Calculated properties

With HSE06, we obtain for Sr2PaO4 (Pbam) a computed smallest valence-to-conduction band separation at the same k-point of 1.20 eV. With HSE06, we obtain for BiScO₄ (P-42₁m, tetragonal) a computed smallest valence-to-conduction band separation at the same k-point of 1.84 eV and a computed band gap with SOC of 1.88 eV. With HSE06, we obtain for Ag₈Mg₃Ga₄TaF₂₈ (P1, triclinic) a computed smallest valence-to-conduction band separation at the same k-point of 1.84 eV. Calculations on CaLaFeSnO₆ (Pc, monoclinic) with HSE06 yield a computed smallest valence-to-conduction band separation at the same k-point of 3.54 eV, a density ρ of 6.04 g/cc and an E_hull (compound itself excluded from the hull) of 28 meV atom⁻¹. With HSE06, we obtain for CsAlBr4 (Pnma) a computed smallest valence-to-conduction band separation at the same k-point of 5.63 eV and a computed band gap with SOC of 5.56 eV. With HSE06, we obtain for CaAl₂O₄ (monocalcium aluminate) (P2₁/m, monoclinic) a computed smallest valence-to-conduction band separation at the same k-point of 6.97 eV. Calculations on Ag2ZnGeTeS3 (Cm) with HSE06 yield a computed smallest valence-to-conduction band separation at the same k-point of 1.12 eV. With HSE06, we obtain for AgZnGaTe₃ (I-42d, tetragonal) a computed smallest valence-to-conduction band separation at the same k-point of 1.40 eV and a computed band gap with SOC of 1.14 eV. With HSE06, we obtain for NaYTe4 (P4/nbm) a computed smallest valence-to-conduction band separation at the same k-point of 1.67 eV. Calculations on Ca₅Sb₂Te₂ (Cmce, orthorhombic) with HSE06 yield a computed smallest valence-to-conduction band separation at the same k-point of 1.26 eV and a computed band gap with SOC of 1.07 eV. Calculations on Ca8Zn4Ge5Si3O28 (P1) with HSE06 yield a computed smallest valence-to-conduction band separation at the same k-point of 5.41 eV. With HSE06, we obtain for triclinic silver dimolybdate a computed smallest valence-to-conduction band separation at the same k-point of 3.13 eV. As measured, Ag2Mo2O7 (P-1) has a smallest direct gap of 2.71 eV (diffuse reflectance).